Simulation summary

DFT (PBE) predicts that the (11-20) In$_3$P$_2$Sb surface [P3m1] (6.6 Å thick film) has a calculated E$_g$ (direct) of 0.688 eV.
HSEsol gives a freestanding sheet of ordered GaTe$_{0.25}$Se$_{0.75}$ [P2/m] (2 monolayers) a calculated E$_g$ (direct) of 1.987 eV.
In the lab, bulk SiO2 (P42/mnm) shows an optical gap of 8.75 eV (single crystal, 290 K, optical absorption threshold). DFT (PBEsol) gives the (100) surface of alpha-cristobalite SiO2 [P41212] (7.6 Å film) a calculated E$_g$ (direct) of 5.506 eV.
HSE06@PBE predicts that a film with its surfaces parallel to the (111) planes of CaCl$_2$ (ca. 8 Å thick, outermost chlorine exchanged for bromine) has a calculated E$_g$ (direct) of 6.483 eV.
DFT (PBEsol) gives the (11-20) HgCdSSe surface [R3m] (6.4 Å thick film) a calculated E$_g$ (direct) of 1.185 eV.
HSE06@PBE gives a freestanding sheet of ordered AlTe$_{0.5}$Se$_{0.5}$ [R3m] (3 monolayers) a calculated E$_g$ (direct) of 2.310 eV.
Experimentally, bulk CaTiO3 (orthorhombic perovskite, Pnma) has a smallest direct gap of 3.5 eV (Gamma-Gamma, approximate). DFT (PBEsol) gives the (100) surface of orthorhombic CaTiO3 [Pnma] (5.4 Å film) a calculated E$_g$ (direct) of 3.143 eV.
PBE0@PBE predicts that a freestanding sheet of ordered BiBr$_{1.5}$I$_{1.5}$ [Cm] (2 monolayers) has a calculated E$_g$ (direct) of 3.958 eV.
Experiment gives PbO (P4/nmm) a smallest direct gap of 2.84 eV (300 K, optical absorption). HSE06@PBE gives α-PbO [P4/nmm] a calculated E$_g$ (direct) of 3.233 eV.
HSE06@PBE gives the (11-20) ordered CdS$_{0.5}$Se$_{0.5}$ surface [R3m] (6.3 Å thick film) a calculated E$_g$ (direct) of 2.469 eV.
HSE06@PBE predicts that the (1 0 0) ordered Ge$_{0.4}$Si$_{0.6}$ surface [C2/m] (11.4 Å thick hydrogen-passivated film) has a calculated E$_g$ (direct) of 1.736 eV.
Measurements on bulk SnSe2 (CdI2 type (C6), P-3m1) find a smallest direct gap of 1.62 eV (direct transition, optical absorption). PBE+D3 predicts that a freestanding sheet of CdI2-type SnSe$_2$ (3 monolayers) has a calculated E$_g$ (direct) of 0.940 eV.
When bulk GeS (Pnma) is measured, the smallest direct gap is 1.59 eV (single crystal, 295 K, photoreflectance). GLLB-SC gives a freestanding sheet of orthorhombic GeS (2 monolayers) a calculated E$_g$ (direct) of 2.561 eV.
PBE+D2 predicts that a freestanding sheet of InB$_2$N$_3$ [R-3c] (1 ML) has a calculated E$_g$ (direct) of 3.216 eV.
DFT-LDA gives the (1 1 0) ordered Sn$_{0.5}$Ge$_{0.5}$O$_2$ surface [I4$_1$md] (9.4 Å thick film) a calculated E$_g$ (direct) of 1.383 eV.
PBE+D3(BJ) gives WSeTe [P6$_3$mc] a calculated E$_g$ (direct) of 1.395 eV.